Simulation summary

* ZrReSi [P-62m]: r²SCAN net magnetic moment 0.0 μB per atom
* SrCaSn [Pnma, No. 62]: r2SCAN+rVV10 volume 35 Å³ per atom [experiment: volume 35.12 Å³/atom (diffraction)]
* Mg3In2S6 [R3]: r2SCAN+rVV10 bulk modulus 39 GPa
* TaW [Pm3̄m, No. 221]: the Boltzmann equation for a metal (on r2SCAN's electron-phonon coupling, with PBEsol's spin-orbit correction) mean free path of electrons at 300 K in r2SCAN, with any correction for spin-orbit coupling 10.2 nm, phonon-limited resistivity at 300 K in r2SCAN, with any correction for spin-orbit coupling 7.19 μΩ cm, resistivity at 300 K of a square wire 8 nm wide in r2SCAN, with any correction for spin-orbit coupling 16.3 μΩ cm, Drude lifetime of the electrons at 300 K 11.0 fs, ratio of the highest to the lowest resistivity by direction in r2SCAN, with any correction for spin-orbit coupling 1.00, phonon-limited resistivity at 300 K along the best direction in r2SCAN, with any correction for spin-orbit coupling 7.19 μΩ cm